Compound & Symmetry & System & measured & Method & Remark & Result \\
\hline
ordered Sc₀.₆Ga₀.₄N & #12 & - & - & DFT-PBEsol & - & unit cell dimension a 10.29 Å; lattice parameter b 3.109 Å; lattice parameter c 7.540 Å; density ρ 5.422 g/cc; mean NN distance 2.151 Å; β (conventional cell) 119.1 degrees \\
HfMnNi2In & P42/mnm & - & - & DFT-PBE & - & max. atomic spin moment ms 3.500 μB \\
EuSnN₂ & #156 & +1.6% biaxial strain in the (0001) plane & - & DFT-PBEsol & - & magnetization M 1.64 μB per atom \\
TiIn & #123 & +1.5% uniaxial strain along [100] & - & LAK & - & theoretical bandgap 0.00 eV \\
Ni & Fm-3m & - & density 8.908 g/cm³ (298 K), a = 3.517 Å (fcc) & DFT-PBEsol & - & density ρ 9.402 g/cc; mean NN distance 2.447 Å; unit cell dimension a 3.461 Å; ⟨d⟩ from the Ni site to its 12 NNs 2.447 Å \\
ordered InP₀.₇₅As₀.₂₅ & #25 & - & - & GFN1-xTB (tight binding) & without LO-TO splitting & highest optical phonon frequency at Γ 341 cm^-1 \\
zinc-blende InP & F-43m & -1.5% uniaxial strain along [110] & unstrained InP (sphalerite, F-43m): band gap 1.35 eV (at Γ) & GW (G₀W₀@LDA) & - & theoretical bandgap 1.19 eV \\
niobium oxide trichloride (NbOCl₃) & #136 & at 4.5 GPa & - & DFT (LDA) & - & theoretical bandgap 2.18 eV \\
Co₂Pt₂PdNi & #12 & -1% biaxial strain in the (001) plane & - & WC & - & DOS within ~0.2 eV of EF 1.090 states/eV per atom; spin polarization ratio near the Fermi energy -57.63 %; max. atomic spin moment ms 1.958 μB \\
TlO₄Cl & #216 & +2.25% biaxial strain in the (110) plane & - & DFT-PBE & - & E(ε) − E(0) 0.458 meV per atom; average in-plane normal stress (+ tensile, − compressive) 0.365 GPa \\
TaNbTiVO8 & Cm & - & - & DFT (r2SCAN) & - & DOS within ~0.4 eV of EF 0.284 states/eV per atom; spin polarization ratio near the Fermi energy 58.12 %; max. atomic spin moment ms 1.464 μB \\
BaCa₂PAs & #99 & - & - & PET-OMat-S+D3(BJ) (machine-learned potential) & - & c44 2.06 GPa; Poisson's ratio (Hill) 0.369; polycrystalline P-wave velocity 3.591 km s⁻¹; vt (polycrystal) 1.636 km s⁻¹; Debye temperature (elastic) 167.4 K \\
Zr2NiZnGe2 & Immm & - & - & DFT-PBEsol & - & unit cell dimension a 3.713 Å; lattice parameter b 3.830 Å; lattice parameter c 13.53 Å; density ρ 7.796 g/cc; mean NN distance 2.600 Å; minimum first-shell coordination distance d_min of Ni 2.523 Å \\
Ag2CuSn & P3m1 & - & - & DFT (LDA) & doubtful & DOS within ~0.2 eV of EF 0.316 states/eV per atom \\
Ga₄TeSe₂S & #156 & - & - & MACE-MPA-0+D3(BJ) (machine-learned potential) & without LO-TO splitting & highest optical phonon frequency at Γ 295 cm^-1 \\
HfMoFe2Sb2 & R3m & +0.5% biaxial strain in the (0001) plane & - & DFT-PBEsol & - & mean atomic volume 17.2 Å³/atom \\
Si₂GeO₆ & #21 & - & - & SevenNet-l3i5 (machine-learned potential) & - & mean atomic volume 14.9 Å³/atom \\
AlVAs₂I₂ & #8 & - & - & DFT (LDA) & - & DOS within ~0.2 eV of EF 0.542 states/eV per atom; max. atomic spin moment ms 0.000 μB \\
NbSiC₂ & #160 & - & - & DFT-PBE & - & mean atomic volume 12.4 Å³/atom \\
Rb₂ScAgBr₆ & #225 & +3% biaxial strain in the (111) plane & - & optB88-vdW & - & theoretical min. direct gap 2.879 eV \\
Mg5ZnO6 & P4/mmm & - & - & MACE-MPA-0 (machine-learned potential) & - & GH 102.7 GPa; Hill-averaged Young's modulus 251.5 GPa; c11 304.3 GPa; c12 53.76 GPa; c13 100.4 GPa; c33 253.0 GPa \\
CdGeAs₄P₂ & #187 & at 12 GPa & - & DFT-PBE & - & mean atomic volume 17.4 Å³/atom \\
CdZn₃STe₃ & #25 & - & - & PET-MAD-S 1.6 (machine-learned potential) & - & mean atomic volume 27.5 Å³/atom \\
hexagonal nickel sulphide & - & -1.5% uniaxial strain along [1-100] & unstrained NiS (P63/mmc): volume 13.60 Å³/atom (diffraction) & PET-OMat-S (machine-learned potential) & - & mean atomic volume 13.3 Å³/atom \\